We ran r²SCAN on Cs2TeI6 in Fm-3m and found that its length of lattice vector a is 11.897 Å. Measurements on it find a = 11.72 Å (cubic). When Tl2CdSnSe4 (thallium cadmium tin selenide) in #121 (based on the r²SCAN-rVV10 crystal structure) is calculated with evGW0, the calculated smallest direct gap is 1.63 eV. Experiment gives Tl2CdSnSe4 (I-42m) a band gap of 1.32 eV (300 K, optical absorption). We ran HSE06 with spin-orbit coupling on Cs2AgBiCl6 double perovskite in Fm-3m (on the r2SCAN+rVV10 structure) and found that its calculated smallest direct gap is 2.76 eV. We ran AM05 on rock-salt CeS and found that its bulk modulus is 97 GPa. In experiments on it, the bulk modulus is 82 GPa (powder, isothermal, static compression). When Tb3Fe5O12 (terbium iron oxide) in #230 is calculated with GGA-PBEsol (remark: 4f moments left out), the magnetic moment per atom is 0.25 Bohr magnetons per atom. Experiment gives it a saturation moment per atom of 0.91 μB (garnet, saturation moment at 0 K). When Cs2CdSn3Se8 (cesium cadmium tin selenide) in #19 is calculated with BLYP (remark: it relaxed far from the starting structure), the calculated smallest direct gap is 1.26 eV. In the lab, it shows a band gap of 2.16 eV (orthorhombic). When Heusler Ni2TiIn is calculated with AM05, the spin moment at the Ni site is 0.00 μ_B and the spin moment at the Ti site is 0.00 μ_B. When pyrochlore La2Zr2O7 is calculated with PBE0, the shear modulus (isotropic average) is 92.1 GPa, the isotropic Young's modulus is 235 GPa, the isotropic transverse contraction ratio is 0.273, the C11 is 288 GPa, the C12 is 114 GPa and the C13 is 114 GPa. When it is measured, the shear modulus is 94.2 GPa (pyrochlore, ceramic, 298 K, fully dense value, ultrasonic pulse-echo), the Young's modulus is 239 GPa (powder) and the Poisson's ratio is 0.268 (pyrochlore, 298 K, ultrasonic pulse-echo). We ran rev-vdW-DF2 on orthorhombic Ag2SO4 in Fddd and found that its length of lattice vector a is 5.563 Å, its lattice constant b is 11.182 Å and its unit-cell parameter c is 12.478 Å. Experiment gives it a = 5.796, b = 10.224, c = 12.667 Å (diffraction, on the paper's own axes). When CeRhIn5 intermetallic in #123 is calculated with r²SCAN+rVV10, the cohesive energy E_coh is 3.91 eV/atom. We ran BLYP on Ba4Ga4SnSe12 (barium gallium tin selenide) in #114 and found that its V/N is 32.5 A^3/atom. In experiments on Ba4Ga4SnSe12 (P-421c), the volume is 28.69 Å³/atom (153 K, diffraction). When magnesite (MgCO3) in #167 is calculated with r²SCAN+D3, the calculated smallest direct gap is 6.42 eV. When orthorhombic HoCoO3 is calculated with vdW-DF2, the E_f is -2.64 eV/atom. When Ru2TiGe in Fm-3m is calculated with HSE, the V/N is 13.6 A^3/atom. We ran revPBE on double perovskite Ba2YTaO6 in #225 and found that its length of lattice vector a is 8.564 Å. In experiments on it, a = 8.423 Å (powder, X-ray diffraction). When CaFe4Sb12 in Im-3 is calculated with r²SCAN0, the spin moment at the Fe site is 2.48 μ_B. When BaZnF4 in Cmc21 is calculated with r²SCAN, Reuss's bound, as under hydrostatic pressure, the bulk modulus is 58 GPa. We ran HSE on ZnCr2O4 in Fd-3m and found that its highest phonon frequency as q → 0 including the nonanalytic term is 721 cm^-1. We ran MS2 on Br1 La1 O1 in #129 and found that its V/N is 21.5 A^3/atom. Measurements on it find a volume of 21.07 Å³/atom (diffraction). When NaCl-type BaS (based on the r²SCAN-rVV10 crystal structure) is calculated with G0W0@r²SCAN, the calculated smallest direct gap is 4.06 eV. As measured, it has a smallest direct gap of 3.94 eV (NaCl type, single crystal, 2 K, direct gap at X point). We ran rev-vdW-DF2 on K2Mn(SO4)2·2H2O in P-1 and found that its spin moment at the Mn site is 4.17 μ_B. We ran LAK on Ba2GdInSe5 (barium gadolinium indium selenide) in #36 and found that its length of lattice vector a is 4.358 Å, its lattice constant b is 19.361 Å and its unit-cell parameter c is 13.630 Å. In experiments on it, a = 4.269, b = 18.79, c = 13.269 Å (153 K, diffraction, on the paper's own axes). We ran optB86b-vdW on layered LiCoO2 and found that its shear modulus (isotropic average) is 92.9 GPa, its isotropic Young's modulus is 232 GPa, its isotropic transverse contraction ratio is 0.251, its C11 is 361 GPa, its C12 is 106 GPa and its C13 is 71.3 GPa. When LiCoO2 (R-3m) is measured, the shear modulus is 80 GPa (pulse-echo ultrasound), the Young's modulus is 191 GPa (nanoindentation) and the Poisson's ratio is 0.24 (pulse-echo ultrasound). We ran r²SCAN+D4 on thiospinel ZnCr2S4 (remark: the highest polar mode's) and found that its transverse optical phonon frequency at the Γ point is 377 cm^-1.